Simulation summary

## orthorhombic NiNbSi (space group Pnma), element: Ni
r²SCAN, harmonic results
RMS displacement of Ni along one axis at 298 K (r2SCAN): 0.068 Å

## La2In3Sn3 (space group P4mm)
DFT (r2SCAN) results
shear modulus of elasticity: 21 GPa
tensile modulus: 56 GPa

## rhombohedral InScS3 (space group R3m)
vdW-DF-cx results
average volume per atom: 22.9 Å³/atom

## Y4NiS3 (space group Pm-3m)
DFT (r2SCAN) results
theoretical band gap E_g: 0.00 eV

## cubic ZnS (space group F-43m), temperature: 300, grain: 20
Boltzmann equation in PET-MAD, on a structure that the potential relaxed and DFT didn't results
relative weight of the Wigner coherence term in κ_lat at 300 K (BTE with an ML interatomic potential): 1.17 %
4ph share of the total scattering rate of heat-carrying phonons at 300 K (phonon BTE with an ML potential): 21.8 %
MFP below which phonons contribute 50% of κ_lat at 300 K (ML potential, BTE): 434.6 nm
a-axis lattice thermal conductivity at 300 K (BTE, machine-learned potential): 45.56 W/m·K
b-axis lattice thermal conductivity at 300 K (machine-learned interatomic potential, phonon BTE): 45.56 W/m·K
c-axis lattice thermal conductivity at 300 K from the Boltzmann transport equation with a machine-learned potential: 45.56 W/m·K
expt.: thermal conductivity 27 W/(m K) (300 K)

## rhombohedral Al4Ag (space group R-3m)
G₀W₀@r²SCAN results
inelastic lifetime τ of 2 eV electrons in the G0W0 approximation: 12.6 fs
G0W0 electron inelastic scattering length at 2 eV: 16.1 nm
G0W0 electron inelastic scattering length at 5 eV: 3.8 nm
inelastic lifetime τ of 2 eV holes in the G0W0 approximation: 11.1 fs
G0W0 hole inelastic mean free path at 2 eV: 11.3 nm

## SrAg3F6 (space group P21/c)
DFT (r2SCAN) results
average volume per atom: 15.9 Å³/atom

## Sc4Cr2O9 (space group P-3c1)
DFT (r2SCAN) results
highest magnetic moment on any atom: 2.40 μ_B
saturation magnetisation μ_0M_s: 0.00 T
energy of the lowest non-ferromagnetic order relative to the ferromagnetic state: -18 meV per magnetic atom